At the DFT-PBEsol level, the (001) surface of AuSn2Sb2 (space group C2/c) (13.0 Å film) shows a mean nearest-neighbor separation of 2.770 angstrom, a geometric slab thickness excluding atomic radii of 12.13 angstrom and a minimum nearest-neighbour distance of 2.733 angstrom. At the WC level, a freestanding sheet of Si3H (H → Cl in the outermost H layer) shows an E_vac − E_CBM of 4.73 eV. At the PBEsol0 level, WMoS2Se2 (space group P-6m2) shows a calculated largest gap near EF of 1.781 eV and a calculated HOMO-LUMO gap of 1.781 eV. In experiments on WMoS2Se2 (alloy, P63/mmc), the optical gap is 1.74 eV (nanostructure, UV-Vis absorbance). According to SevenNet-l3i5 (machine-learned potential), MnFe6 (space group C2/m) has an E_f of -0.04 eV per atom. At the rSCAN level, a P_Si center in ε-iron monosilicide (doped with 25% phosphorus) (remark: doubtful: the moment doesn't fit the electron count, so bands are partly filled on this k-mesh) shows a net magnetic moment of the simulation cell (spin only) of 3.255 μB and a maximum spin magnetic moment on a single atom of 1.024 μB. According to DFT-r2SCAN, InGa5As6 (space group P1) has an a of 4.048 angstrom, a unit-cell parameter b of 6.675 angstrom and a unit-cell parameter c of 10.72 angstrom. At the HSE06@PBE level, the (11-20) AgSbSeTe surface (space group P3m1) (6.4 Å thick layer) shows an E_vac − E_CBM of 4.32 eV. According to DFT-PBEsol, PbSbAsO6 (space group P312) has an E_f of -1.44 eV per atom.